MgRhCu$_2$ (P4/mmm) by DFT (LDA) -> volume per atom 12.6 A^3/atom
calcite (calcium carbonate) by DFT-r2SCAN (remark: without LO-TO splitting) -> top zone-centre optical mode 1444 1/cm; vs expt.: CaCO3 (calcite, R-3c): highest zone-centre phonon 1440 cm⁻¹ (powder, film, micro-Raman)
ordered Zn$_{0.25}$Cd$_{0.75}$P$_2$ (P1) by DFT-r2SCAN -> m$_h$* (harmonic average over directions) 0.582 m0, highest zone-center phonon frequency of the computed cell 469.1 1/cm, energy relative to the composition-weighted average of CdP$_2$ and ZnP$_2$ in their Pna21 forms 11.22 meV per atom
AsTeS2 (P1) by r2SCAN+D3(BJ) -> B$_0$ 8 GPa
KBa$_2$ReO$_6$ (Fm$\bar{3}$m) by MACE-MPA-0+D3(BJ) (machine-learned potential) (remark: doubtful: the cell is unstable against strain in DFT) -> elastic constant C$_{11}$ 176.1 GPa, elastic constant C$_{12}$ 33.61 GPa, elastic constant C$_{44}$ -0.26 GPa
VTaP$_2$ (P$\bar{3}$m1) by HSEsol -> volume per atom 14.0 A^3/atom
BaCa$_2$PBi (P4mm) by DFT-PBEsol -> volume per atom 37.1 A^3/atom
Ga7Al (Fm-3m) by DFT-HSE06 (remark: doubtful: it includes the strain energy of another functional's geometry) -> ΔH$_f$ 0.07 eV/atom